Calculated properties

Q: What does MACE-MPA-0 (machine-learned potential) give for orthorhombic ordered Ga0.2Al0.8P0.2As0.8 (space group Imm2, no. 44)?
A: The B0 is 82 GPa.

Q: What does rVV10 give for triclinic C14H12Ag2F6N4S4 (space group P-1, no. 2)?
A: The B0 is 14 GPa.

Task: estimate the DFT (PBEsol) result for orthorhombic TiTaNi5Pt (space group Pmm2, no. 25).
Answer: B0 235 GPa

Task: estimate the DFT-LDA result for NaCl-type neptunium monotelluride.
Answer: B0 74 GPa
In experiments on it, the bulk modulus is 62 GPa.

Q: What does HSE06 hybrid DFT give for hexagonal WNi7 (space group P-6m2, no. 187) (remark: doubtful: a missing or small moment may come from starting with too little spin, or none)?
A: The B0 is 240 GPa.

Task: estimate the SevenNet-0 (machine-learned potential) result for rhombohedral Ga4C3 (space group R-3m, no. 166).
Answer: B0 158 GPa

Task: estimate the r2SCAN meta-GGA result for tetragonal Ti3Ag2 (space group I4/mmm, no. 139).
Answer: B0 121 GPa

Q: What does MACE-MPA-0 (machine-learned potential) give for monoclinic MnPtSi2 (space group P2_1, no. 4)?
A: The B0 is 77 GPa.

Task: estimate the PET-OMAD-S (machine-learned potential) result for triclinic ordered CdBe2Se1.5S1.5 (space group P1, no. 1).
Answer: B0 72 GPa

Task: estimate the CHGNet 0.3.0 (machine-learned potential) result for rhombohedral Y3GaO6 (space group R3, no. 146).
Answer: B0 135 GPa

Q: What does PET-OMat-S (machine-learned potential) give for tetragonal Au6NiBi (space group P4/mmm, no. 123)?
A: The B0 is 110 GPa.

Task: estimate the r2SCAN meta-GGA result for orthorhombic ordered In0.8Al0.2P0.4Sb0.6 (space group Imm2, no. 44) (with the lattice vectors of In4AlAs2Sb3).
Answer: B0 45 GPa

Task: estimate the MACE-MPA-0 (machine-learned potential) result for monoclinic aluminum arsenate (space group C2, no. 5).
Answer: B0 17 GPa
Measurements on AlAsO4 (trigonal, P3121) find a bulk modulus of 36 GPa.

Q: What does SevenNet-0 (machine-learned potential) give for orthorhombic FeGaSi2 (space group Cmcm, no. 63)?
A: The B0 is 155 GPa.

Q: What does PBEsol+D3(BJ) give for CaClI (space group C2/m)?
A: The B0 is 22 GPa.

Task: estimate the MACE-MPA-0 (machine-learned potential) result for monoclinic Ru7Ga3 (space group C2/m, no. 12) (with the lattice vectors of Fe7Ga3).
Answer: B0 517 GPa